Calculated properties

* beta-SiC, +2% (001) biaxial strain: PBEsol average volume per atom 11 Å^3/atom [experiment: unstrained SiC (F-43m): volume 10.35 Å³/atom (diffraction)]
* Zn6MgO7 [R3m, No. 160], +1% (0001) biaxial strain: SevenNet-0+D3(BJ) (machine-learned potential) average volume per atom 12 Å^3/atom
* CsCl-type KBr: optB88-vdW average volume per atom 31 Å^3/atom [experiment: KBr (Fm-3m): volume 35.69 Å³/atom (diffraction)]
* PtCu5Al2 [R-3m], at 4 GPa: r2SCAN average volume per atom 12 Å^3/atom
* CuAgS2 [P2_1/c, No. 14], -1.2% (001) biaxial strain: PBE average volume per atom 20 Å^3/atom
* TiSi5C6 [P3m1, No. 156], uniaxially strained by +0.5% along [11-20]: PBEsol average volume per atom 11 Å^3/atom
* Li2TeO3 [C2/c, No. 15]: PBE+D3(BJ) average volume per atom 13 Å^3/atom [experiment: Li2TeO3 (C2/m): volume 27.53 Å³/atom (diffraction)]
* NbLiO2S [Cc, No. 9], +0.75% (001) biaxial strain: SevenNet-0 (machine-learned potential) average volume per atom 14 Å^3/atom